Simulation summary

Compound, Symmetry, System, Functional, Result, experiment
TiCl3, C2/c, -, r2SCAN+U, maximum local moment m_max 0.85 μ_B; Js 0.13 T; ferromagnetic stabilization energy relative to the lowest competing magnetic order 4 meV per magnetic atom, -
Sc3CoNi2Bi3, Imm2, -, DFT-r2SCAN, maximum local moment m_max 0.96 μ_B; Js 0.00 T; Fermi-level spin polarization magnitude 0.0 %; ferromagnetic stabilization energy relative to the lowest competing magnetic order -4 meV per magnetic atom, -
SrAg2Ta2O7, I4/mmm, -, r2SCAN+rVV10, net magnetization 0.00 μB/atom, -
Dy2Pt2In, P4/mbm, -, DFT-PBE, volume per atom 22.2 Å³ per atom, -
KSb4F13, I4, -, "the learned potential PET-MAD, at its own relaxed structure and not DFT's", MLIP-relaxed volume 16.63 Å³ per atom; formation energy from a machine learning potential at its own optimized geometries -2.504 eV atom⁻¹; energy relative to competing phases from a machine-learning potential at its own optimized geometries 77 meV/atom, KSb4F13 (I4/m): volume = 16.42 Å³/atom (diffraction)
KFe4Se4, Amm2, -, r2SCAN+rVV10, calculated E_gap 0.17 eV, -
NiVSe, Pnma, spin-unpolarized, DFT-PBE, incompressibility 144 GPa, -
TlPrHgTe3, Cmcm, -, r2SCAN+rVV10, D_calc 7.62 g/cc; decomposition energy (negative if stable) 5 meV/atom, -
SbO2F, Cmc21, -, r2SCAN+rVV10, incompressibility 64 GPa, -
LuThCo8B2, Cmmm, -, DFT-r2SCAN, maximum local moment m_max 1.75 μ_B; Js 0.61 T; Fermi-level spin polarization magnitude 60 %; ferromagnetic stabilization energy relative to the lowest competing magnetic order 8 meV per magnetic atom, -
K2CoO2, P21/c, -, a test of r2SCAN's magnetic order (no splitting calculated), HSE06 mean altermagnetic band splitting 0.000 eV, -
HfCoH3, Cmcm, -, DFT-r2SCAN, net magnetization 0.00 μB/atom, -
RbAgLa2Se4, R-3m, -, r2SCAN+rVV10, volume per atom 29.5 Å³ per atom, -
UO2F2, R-3m, -, DFT-HSE06, calculated E_gap 5.00 eV, -
4H-SiC, -, -, DFT-r2SCAN, heat of formation -0.30 eV atom⁻¹, formation enthalpy = -66.6 kJ/mol (4H)
V2O3, Cmc21, -, DFT-PBE, net magnetization 0.80 μB/atom, -
La2Ti2Ge2O11, C2/m, -, DFT-r2SCAN, calculated E_gap 2.81 eV, -
Ag2PSe3, R-3, -, optB86b-vdW, net magnetization 0.00 μB/atom, -
RbNb2MoRe3Te6, Pm, -, DFT-r2SCAN, heat of formation -0.45 eV atom⁻¹, -
RbTeF5, Ima2, -, DFT-HSE06, calculated E_gap 6.80 eV, -
Fe2NiPd2Pt3, Pmmm, -, DFT-r2SCAN, net magnetization 1.21 μB/atom, -
UTa4N5, P63/mmc, -, DFT-r2SCAN, shear modulus μ 208 GPa; Young's modulus 497 GPa, -
CaSnS2, Cmcm, -, r2SCAN+rVV10, fraction of tin s states at the valence band edge 34 %, -
NiFe3O5F, Pna21, -, r2SCAN+U, maximum local moment m_max 3.91 μ_B; Js 0.33 T; ferromagnetic stabilization energy relative to the lowest competing magnetic order -187 meV per magnetic atom, -